* Ba2VO4 (I4/mmm): r2SCAN maximum on-site magnetic moment 0.75 μB, saturation magnetization 0.00 T, magnetic energy difference ΔE = E<sub>other</sub> − E<sub>FM</sub> (lowest-energy other order) -65 meV per magnetic atom
* jadeite (NaAlSi2O6) (C2/c): r2SCAN largest eigenvalue of κ<sub>lat</sub> (r2SCAN, phonon BTE, T = 300 K) 12.31 W/m-K
* cristobalite-type boron phosphate: r2SCAN highest Γ-point phonon frequency without LO–TO splitting 1129 cm-1, intensity of the strongest IR band in the 770–1250 cm⁻¹ region relative to the total IR intensity at all frequencies 30 %, IR intensity of the strongest mode between 770 and 1250 cm⁻¹ 1780 km/mol per formula unit, volume-normalised total infrared band strength in the range 770–1250 cm⁻¹ 77.99 km/mol per Å³
* Dy<sub>11</sub>Ni<sub>4</sub>In<sub>9</sub> (Cmmm): r2SCAN (remark: 4f moments left out) total magnetic moment per atom 0.00 Bohr magnetons per atom
* Nd<sub>5</sub>Sb<sub>3</sub> (P6<sub>3</sub>/mcm): phonons alone in r2SCAN, at 300 K electron λ<sub>mfp</sub> (300 K, r2SCAN) 3.5 nm
* V<sub>3</sub>CAs (Cmcm): r2SCAN B<sub>0</sub> 201 GPa
* Ce<sub>3</sub>Th<sub>4</sub>O<sub>14</sub> (C2/m): HSE06, with a core hole and no reference average O 1s binding energy (HSE06, core hole) 525.93 eV
* InAlS3 (P61), (11-20) surface: r2SCAN+rVV10 surface energy σ 0.62 J m⁻²
* TiIrO4 (Cmmm): r2SCAN+DMFT at 600 K with no U on the anions ∫σ<sub>DMFT</sub>(ω)dω/∫σ<sub>band</sub>(ω)dω for ħω below 0.5 eV 90 %, DMFT luminous transmittance of a 10 nm thick film 70 %, solar absorptivity of the planar metal surface from dynamical mean-field theory 72 %, optical absorption coefficient α at λ = 633 nm (DMFT) 5.2 per μm, DMFT-calculated reflectivity R at λ = 633 nm 18 %, E<sub>g</sub> from paramagnetic DMFT optics 0.0 eV
* Zn3Al2SeS5 (Cm): HSE06 theoretical min. direct gap 3.37 eV, theoretical fundamental gap including spin–orbit effects 3.23 eV, mass per unit volume 3.43 g cm⁻³, energy relative to the most stable decomposition products 35 meV atom⁻¹
* wakefieldite (yttrium orthovanadate), temperature: 300: r2SCAN κ<sub>L</sub>,c(300 K) from DFT (r2SCAN) + phonon BTE 11.56 W/m-K; vs expt.: thermal conductivity = 12.1 W/(m K) (along c, 295 K, quasi-one-dimensional flash method)
* Na5AsS4Br2 (Amm2): r2SCAN with independent particles and HSE06's gap, at 589 nm double refraction at 589 nm (if that is longer than the direct-gap wavelength) 0.043, sub-direct-gap refractive index n(589 nm) 1.92
* SrPd2As2 (I4/mmm): r2SCAN atomic volume 19.9 Å^3/atom
* YbSe<sub>2</sub> (P4/nmm): HSE06 theoretical E<sub>g</sub> 0.00 eV
* Nb<sub>3</sub>B<sub>2</sub> (P4/mbm): anisotropic Eliashberg theory in r2SCAN r2SCAN superconducting critical temperature from the anisotropic Eliashberg equations with any spin–orbit coupling (SOC) correction applied 0.0 K
* BaHf(BO<sub>3</sub>)<sub>2</sub> (R-3c): PBE0 theoretical E<sub>g</sub> 7.47 eV